Si2ZrTiO8 (Imm2, #44)
functional: CHGNet 0.3.0 (machine-learned potential)
atomic volume: 10 A^3/atom

AlLaSi (P-6m2, #187)
functional: MS1
atomic volume: 23 A^3/atom

ZnSeF (C2, #5), +2.4% biaxial strain in the (001) plane
functional: DFT-r2SCAN
atomic volume: 22 A^3/atom

PbTe (P63/mmc, #194)
functional: DFT-HSE06
atomic volume: 43 A^3/atom
lab value: PbTe (Fm-3m): volume 33.61 Å³/atom (298 K, diffraction)

SnZnAg2S4 (Pc, #7)
functional: DFT-PBEsol
atomic volume: 22 A^3/atom

TaAlO4 (Cmmm, #65)
functional: DFT-r2SCAN
atomic volume: 10 A^3/atom
lab value: TaAlO4 (C2/m): volume 11.73 Å³/atom (diffraction)

AlHg3La (I4mm, #107)
functional: MACE-MPA-0 (machine-learned potential)
atomic volume: 25 A^3/atom

BaSr2Y (P4/mmm)
functional: DFT-PBEsol
atomic volume: 46 A^3/atom

TiW2CN2 (P3m1)
functional: r²SCAN+rVV10
atomic volume: 10 A^3/atom

CuAuK2Te2 (P-6m2, #187)
functional: DFT-PBEsol
atomic volume: 30 A^3/atom

BaPdAlGa (R3m)
functional: r²SCAN+SOC
atomic volume: 25 A^3/atom

KTlCu4Nb2S8 (Pm), -1% biaxial strain in the (100) plane
functional: DFT-r2SCAN
atomic volume: 23 A^3/atom

Cu2MgBaP2 (P-3m1, #164), -1% biaxial strain in the (11-20) plane
functional: DFT-HSE06
atomic volume: 19 A^3/atom

Rh2ZrSc (Fm-3m, #225)
functional: rev-vdW-DF2
atomic volume: 17 A^3/atom

double perovskite La2MgGeO6
functional: PET-OMat-S (machine-learned potential)
atomic volume: 12 A^3/atom

MgCdO2 (Pmmn)
functional: DFT-r2SCAN
atomic volume: 11 A^3/atom

Hg2OTe (Cm)
functional: MACE-MPA-0 (machine-learned potential)
atomic volume: 26 A^3/atom

Rb2TeCl2Br4 (I4/m, #87)
functional: DFT-HSE06
atomic volume: 35 A^3/atom

HfNa2SO6 (R-3, #148)
functional: MS1
atomic volume: 10 A^3/atom

TaHfTiGe6 (P2, #3)
functional: optPBE-vdW
atomic volume: 17 A^3/atom

InPdO2 (P63/mmc, #194)
functional: DFT-r2SCAN
atomic volume: 14 A^3/atom

SrBi2O6 (P-31m), at 9 GPa
functional: DFT-r2SCAN
atomic volume: 15 A^3/atom
lab value: SrBi2O6 (P-31m) at ambient pressure: volume 15.77 Å³/atom (diffraction)

AuLu2O2 (I4/mmm, #139)
functional: OFR2
atomic volume: 16 A^3/atom

Al5P3BiSb (R3m, #160)
functional: DFT-HSE06
atomic volume: 24 A^3/atom

Zn2FeY3 (P4/mmm, #123)
functional: DFT-HSE06
remark: doubtful: the cell isn't fully relaxed
atomic volume: 23 A^3/atom

TiAg2BaF8 (P2/m, #10), +1.5% biaxial strain in the (100) plane
functional: PET-MAD-S 1.6 (machine-learned potential)
atomic volume: 16 A^3/atom

IrLiSe2 (R-3m, #166), -3% biaxial strain in the (11-20) plane
functional: WC
atomic volume: 18 A^3/atom

GaSrBa (F-43m, #216)
functional: PET-MAD-S 1.6 (machine-learned potential)
atomic volume: 43 A^3/atom

K2SeI4 (I4/mmm)
functional: LAK
atomic volume: 43 A^3/atom

SnSi7 (Cm, #8)
functional: DFT-HSE06
atomic volume: 22 A^3/atom

MoNb3W4 (Cm, #8), -0.75% biaxial strain in the (001) plane
functional: DFT-HSE06
atomic volume: 16 A^3/atom

ZrY2P3 (I4/mmm, #139)
functional: BEEF-vdW
atomic volume: 21 A^3/atom